Simulation summary

1. AlIn$_{3}$N$_{4}$ (P$\bar{4}$3m): DFT-PBEsol volume 14.1 Å³ per atom
2. VSiC$_{2}$ (P6$_{3}$mc): DFT-PBEsol density of states within about 0.2 eV of the Fermi level 0.501 states/eV per atom
3. wurtzite LiF (P63mc), -1% biaxial strain in the (11-20) plane: WC volume 10.4 Å³ per atom [lab value: unstrained LiF (Fm-3m): volume = 8.17 Å³/atom (diffraction)]
4. SrNi$_{5}$ (P6/mmm), on the lattice of LaNi5: DFT (LDA) density of states within about 0.2 eV of the Fermi level 1.430 states/eV per atom, largest spin moment on one atom 0.000 μB
5. InGaScAlO6 (Cm), +2.4% biaxial strain in the (001) plane, other dimensions held: PBE0 theoretical smallest direct gap 4.995 eV
6. CaFe$_{2}$HfO$_{6}$ (R32): DFT-PBE density of states within about 0.2 eV of the Fermi level 0.454 states/eV per atom, spin polarisation near the Fermi level -75.08 %, largest spin moment on one atom 2.724 μB
7. HfGeSi$_{2}$O$_{8}$ (Pmmm), at 20 GPa: MACE-MPA-0+D3(BJ) (machine-learned potential) volume 8.9 Å³ per atom
8. Ge$_{3}$Si$_{5}$ (Cmm2): AM05 lowest optical phonon at the zone centre (negative if imaginary) 86.72 cm⁻¹
9. Pb$_{2}$ZrNbO$_{6}$ (P4/mmm): DFT (LDA) density of states within about 0.2 eV of the Fermi level 0.449 states/eV per atom
10. Ga$_{4}$SnO$_{8}$ (C2/m), +4.5% biaxial strain in the (100) plane: MACE-MPA-0 (machine-learned potential) volume 12.5 Å³ per atom
11. Pt$_{5}$InAl (P4/mmm): PET-OMat-S (machine-learned potential) (remark: without LO-TO splitting) top optical phonon 357 cm⁻¹
12. LiPtInGa (F$\bar{4}$3m), on the lattice of LiPtAgGa: PET-OMAD-S (machine-learned potential) lowest optical phonon at the zone centre (negative if imaginary) 144.8 cm⁻¹